Computed values

We ran MACE-MPA-0 (machine-learned potential) on HgZnGaSb2 (#10) (2 GPa) and found that its volume is 25.7 Å3/atom.

When Ge2Si3 (Cm) (at 3 GPa) is calculated with MACE-MPA-0 (machine-learned potential), the volume is 20.7 Å3/atom.

When SnCdSeTe (Pm) is calculated with DFT-LDA, the volume is 26.5 Å3/atom.

We ran DFT (PBEsol) on ScAl2GaO6 (#146) and found that its volume is 9.5 Å3/atom.

We ran PET-OMat-S (machine-learned potential) on Mg2AsI (P3m1) (-0.75% biaxial strain in the (10-10) plane) and found that its volume is 27.0 Å3/atom.

When Nb3AsP2 (#8) (Cm ordered phase, 50% dissimilar pairs) is calculated with PET-OMAD-S (machine-learned potential), the volume is 16.1 Å3/atom.

We ran PET-MAD-S 1.6 (machine-learned potential) on ordered Cd0.5Zn0.5WO4 (#3) (biaxially strained by -0.8% in the (100) plane) and found that its volume is 11.7 Å3/atom.

We ran PET-OMat-S (machine-learned potential) on Eu3FeO (#221) and found that its volume is 25.7 Å3/atom.

When ordered Ba0.5Sr0.5PbO3 (#123) is calculated with r2SCAN meta-GGA, the volume is 15.5 Å3/atom.

We ran PET-OMat-S (machine-learned potential) on Co5Pd3 (#12) (-1.5% [010] uniaxial strain) and found that its volume is 12.7 Å3/atom.

When AuCoSn2 (#156) (biaxially strained by +1% in the (0001) plane) is calculated with PET-MAD-S 1.6 (machine-learned potential), the volume is 19.7 Å3/atom.

We ran DFT (PBEsol) on Fe3Co2 (Fmmm) (+0.75% biaxial strain in the (001) plane) and found that its volume is 11.0 Å3/atom.

When cubic lanthanum aluminate (biaxially strained by +2% in the (111) plane) is calculated with RPBE+D3, the volume is 11.4 Å3/atom. In experiments on unstrained LaAlO3 (Pm-3m), the volume is 11.08 Å³/atom (diffraction).

We ran DFT (PBEsol) on Zn3P2 (Pn-3m) and found that its volume is 17.7 Å3/atom. In experiments on Zn3P2 (P42/nmc), the volume is 18.59 Å³/atom (diffraction).

We ran CHGNet 0.3.0 (machine-learned potential) on NbW2CN2 (P3m1) (at 2 GPa) (remark: doubtful: it relaxed to a cell whose proportions differ from the given one's by over 8%) and found that its volume is 12.6 Å3/atom.

We ran MACE-MPA-0 (machine-learned potential) on ordered Hf0.5Ti0.5O2 (#115) and found that its volume is 10.7 Å3/atom.

When PtPdAuCd (P2/m) (+1.5% biaxial strain in the (001) plane) is calculated with PET-OMat-S (machine-learned potential), the volume is 17.3 Å3/atom.

We ran DFT (PBE) on dinickel phosphide (#189) and found that its volume is 11.2 Å3/atom. When Ni2P (P-62m) is measured, the volume is 11.17 Å³/atom (diffraction).

We ran r2SCAN meta-GGA on Th3Tl5 (#63) (biaxially strained by +0.5% in the (001) plane) and found that its volume is 28.7 Å3/atom.

When CsCl-type MgPd (Pm-3m) is calculated with EAM (force field), the volume is 17.9 Å3/atom. As measured, it has a volume of 15.19 Å³/atom (diffraction).

We ran BLYP on full-Heusler LiIrGa2 (biaxially strained by -3% in the (001) plane) and found that its volume is 15.0 Å3/atom. When unstrained LiIrGa2 (Fm-3m) is measured, the volume is 13.53 Å³/atom (diffraction).

When ordered Nb0.5Ta0.5Te2 (#160) (1.5 GPa) is calculated with PBE+D3(BJ), the volume is 24.7 Å3/atom.

We ran PBE+D3(BJ) on TiSeTe (#186) and found that its volume is 23.8 Å3/atom.

When ScAlP2 (#156) (4 GPa) is calculated with PET-OMat-S (machine-learned potential), the volume is 22.3 Å3/atom.

When ordered InGa0.5Al0.5O3 (#146) is calculated with MACE-MPA-0+D3(BJ) (machine-learned potential), the volume is 10.8 Å3/atom.

We ran r2SCAN meta-GGA on ordered Mg0.25Cd0.25Hg0.5Te (#25) and found that its volume is 35.0 Å3/atom.

We ran PET-OMat-S (machine-learned potential) on AuCu I (biaxially strained by -2% in the (001) plane) and found that its volume is 14.8 Å3/atom. When unstrained AuCu (P4/mmm) is measured, the volume is 14.39 Å³/atom (diffraction).

When Li3Al2Bi2 (#12) (biaxially strained by -1% in the (010) plane) is calculated with SevenNet-l3i5 (machine-learned potential), the volume is 24.6 Å3/atom.

When CoNiSi4 (#123) (biaxially strained by -2.4% in the (001) plane) is calculated with DFT (PBE), the volume is 12.7 Å3/atom.

When hcp copper (biaxially strained by +2.4% in the (11-20) plane) is calculated with DFT (PBE), the volume is 12.2 Å3/atom. In the lab, unstrained Cu (Fm-3m) shows a volume of 11.79 Å³/atom (293 K, diffraction).

We ran DFT (PBE) on Sr3Au2 (#148) and found that its volume is 33.9 Å3/atom. When it is measured, the volume is 32.59 Å³/atom (diffraction).

We ran DFT (PBE) on Ruddlesden-Popper Sr2HfO4 (I4/mmm) and found that its volume is 15.5 Å3/atom.